CaMg4Sc in P-6m2 (on the lattice of CaMg4Yb) was studied in DFT (PBEsol) (remark: doubtful), where its N(E) within ~0.4 eV of E_F equals 0.982 states/eV per atom.
Within DFT (PBE), LiFe6P4 in P-6m2 is found to have a volume of 11.3 Å3/atom.
CsCl-type ruthenium aluminide (at a pressure of 3 GPa) was studied in PET-OMat-S (machine-learned potential), where its volume equals 13.4 Å3/atom. As measured, RuAl (Pm-3m) at ambient pressure has a volume of 13.39 Å³/atom (diffraction).
Within DFT-LDA, Nb3MoS8 in Cm (-1.2% biaxial strain in the (100) plane) is found to have a N(E) within ~0.4 eV of E_F of 0.513 states/eV per atom.
Within AM05, Zr2CN in C2/m (+1.2% biaxial strain in the (001) plane) is found to have a volume of 12.5 Å3/atom.
Within DFT (PBEsol), vacancy-ordered double perovskite cesium hexabromoplatinate in Fm-3m (remark: doubtful) is found to have an ε_∞ (isotropic average) of 4.038 and a direction-averaged n(0) of 2.009. In experiments on it, the refractive index is 1.972 (powder, at 589 nm, grain immersion in white light).
Within DFT (PBE), Ti2SnCN2 in P3m1 is found to have a computed E_g of 0.00 eV.
Within DFT (PBE), ordered Ge0.5Sn1.5C3 in Cm is found to have an average distance from the Sn site to its first coordination shell of 2.485 Å.
Within DFT (PBE), Sr2LaRuO6 in R-3 is found to have a volume of 15.1 Å3/atom.
Within DFT (PBE), Co2Si-type dinickel germanide (-0.75% equibiaxial strain in (001)) is found to have a volume of 11.9 Å3/atom.
An atomically thin sheet of antimony tritelluride (Sb2Te3) was studied in PBE+D3(BJ), where its ionization potential equals 4.91 eV.
Within DFT (PBEsol), an atomically thin sheet of HfVS4 is found to have a computed E_g of 0.00 eV.
Within DFT-LDA, Sn3S5Se in P3m1 (-1.5% equibiaxial strain in (0001)) is found to have a volume of 21.7 Å3/atom.
Within MACE-MPA-0 (machine-learned potential), IrPdSi2 in Pmn21 is found to have a Voigt–Reuss–Hill shear modulus of 76.81 GPa and an isotropic Young's modulus in the Voigt–Reuss–Hill (VRH) scheme of 201.3 GPa.
Within PBEsol+D3, ZnO in P4/nmm is found to have a formation energy of -1.04 eV per atom. When ZnO (P63mc) is measured, the formation enthalpy is -350.6 kJ/mol (298 K, Kubaschewski thermochemical tables).
CaSO4 in F-43m (at 2 GPa) was studied in PBEsol0, where its computed E_g equals 7.61 eV.